Calculated properties

PBE+D3(BJ) predicts that CrI2 (P21) (-3% uniaxial strain along [100]) (remark: doubtful: the gap is so narrow that the bands may be inverted) has an electron effective mass m* of 0.89 m0. MACE-MPA-0 (machine-learned potential) gives TaV2N3 (P-6m2) a second-order elastic constant C44 of 59.56 GPa, a Poisson's ratio (Voigt–Reuss–Hill average) of 0.328, a vL (polycrystal) of 6.392 km/s, a transverse elastic wave velocity in the polycrystal of 3.232 km/s and a ΘD (elastic) of 508.8 K. GFN1-xTB (tight binding) predicts that In2PAs (P-4m2) (-1% biaxial strain in the (110) plane) (remark: without LO-TO splitting) has a highest-frequency Γ mode without LO–TO splitting of 333 cm^-1. DFT-PBE gives GeHf2O6 (C2) a formation enthalpy of -2.75 eV atom⁻¹. DFT-PBE predicts that As2TaOsO8 (I-4) (on the lattice of Sb2TaOsO8) has an avg. NN distance rNN of 1.968 Å and a ⟨d⟩ from the As site to its 8 NNs of 2.396 Å. DFT-r2SCAN gives 2H-germanium a mean atomic volume of 22.9 Å^3/atom. Measurements on Ge (Fd-3m) find a volume of 22.64 Å³/atom (298 K, diffraction). DFT-PBE predicts that TaMo2 (I4/mmm) has a volumetric mass density of 12.52 g cm⁻³, an avg. NN distance rNN of 2.755 Å, a lattice parameter a of 3.201 Å, a lattice constant c of 9.657 Å and a ⟨d⟩ from the Mo site to its 10 NNs of 2.851 Å. rev-vdW-DF2 gives Cr2PtSe2Te4 (P3m1) (+1.5% biaxial strain in the (0001) plane) a calculated E_gap of 0.00 eV. r²SCAN+rVV10 predicts that TaReS4 (P-6m2) has a density of electronic states g(E) within roughly 0.2 eV on either side of the Fermi level of 0.637 states/eV per atom. DFT-PBE predicts that MgZn7S8 (Pm) has an electron effective mass m* of 0.19 m0. DFT-HSE06 predicts that CrS2 (I-42d) has a calculated E_gap of 0.00 eV. DFT-PBEsol gives LaAl2GaO6 (R3) a ΘD (elastic) of 604.5 K. LAK gives a nanosheet of Pt3SSe5 (remark: doubtful) an ionisation energy of 6.27 eV. DFT-PBE predicts that PtPdNi2Si4 (Pm) (-3.6% biaxial strain in the (010) plane) has a mean atomic volume of 13.4 Å^3/atom. rev-vdW-DF2 gives MoReS4 (P-6m2) (at 3 GPa) a calculated E_gap of 0.00 eV. DFT-PBE gives HfSiC2 (P3m1) an electron effective mass m* of 0.60 m0. RPBE predicts that SnSiS4 (C2) has an electron effective mass m* of 0.78 m0. PBE+U predicts that AgCrF4 (P2/c) has a largest local spin magnetic moment μ_spin of 2.930 Bohr magnetons. DFT-PBEsol predicts that Hg3ZnSe2TeS (Pm) (+2% biaxial strain in the (001) plane) has an E_strain of 5.266 meV/atom and a ⟨σ∥⟩ (tension positive) of 1.548 GPa. DFT-PBE gives Cs2Au2Br3Cl3 (Fmm2) (-1.2% biaxial strain in the (100) plane) a lattice parameter a of 11.13 Å, a unit-cell edge length b of 11.55 Å, a lattice constant c of 10.76 Å, a volumetric mass density of 4.831 g cm⁻³, an avg. NN distance rNN of 2.720 Å and a relative change in the (100) interplanar spacing of 0.805 %. HSE06@PBE predicts that a nanosheet of As4S3Te3 has a calculated E_gap of 0.45 eV. optB88-vdW gives purple plague (AuAl2) a second-order elastic constant C44 of 48.18 GPa, a Poisson's ratio (Voigt–Reuss–Hill average) of 0.338, a vL (polycrystal) of 4.524 km/s, a transverse elastic wave velocity in the polycrystal of 2.239 km/s and a ΘD (elastic) of 282.9 K. Experiment gives it a Debye temperature of 192 K (from 197Au recoil-free fraction, Mössbauer recoil-free fraction). rVV10 gives aluminum antimonide (P4/mmm) (on the lattice of GaSb) (remark: doubtful) an average Fermi velocity of 9.586 10⁵ m/s. PBE+D3(BJ) gives Mo3ReS7Te (Cm) (+2.25% biaxial strain in the (100) plane) a lattice parameter a of 25.18 Å, a unit-cell edge length b of 3.226 Å, a lattice constant c of 5.619 Å, a volumetric mass density of 6.164 g cm⁻³, an avg. NN distance rNN of 2.429 Å and a distance from molybdenum to the closest atom in its first coordination shell of 2.408 Å. PET-MAD-S 1.6 (machine-learned potential) predicts that Cd2HgS2Se (Imm2) (remark: without LO-TO splitting) has a highest-frequency Γ mode without LO–TO splitting of 274 cm^-1. HSE06@PBE gives BiSb3Se4Te2 (Pm) (+0.8% biaxial strain in the (001) plane) a calculated minimum vertical band gap of 0.574 eV. PBE+U predicts that TiFe3O6 (R3) has a largest local spin magnetic moment μ_spin of 4.211 Bohr magnetons. PET-MAD-S 1.6 (machine-learned potential) gives Ga3P2As (Imm2) a modulus of rigidity (Hill average) of 45.97 GPa, a VRH-averaged elastic modulus E of 113.7 GPa, a Poisson's ratio (Voigt–Reuss–Hill average) of 0.237, a theoretical Vickers hardness (Hv, empirical model) of 6.941 GPa, a vL (polycrystal) of 5.413 km/s and a transverse elastic wave velocity in the polycrystal of 3.179 km/s. DFT (LDA) predicts that cobalt (Fm-3m) has a magnetic moment per atom of 1.59 μB/atom. Experiment gives it a saturation moment per atom of 1.7 μB (close-packed cubic). DFT-r2SCAN gives Na2ZnBr4 (Pnma) a mean atomic volume of 29.5 Å^3/atom. Measurements on it find a volume of 29.81 Å³/atom (diffraction). PBE+U predicts that CsRbVF7 (Pmmn) has a lattice parameter a of 5.938 Å, a unit-cell edge length b of 6.113 Å and a lattice constant c of 10.80 Å. PBE+U predicts that In2ScAlO4 (P-3m1) has an incompressibility of 125 GPa.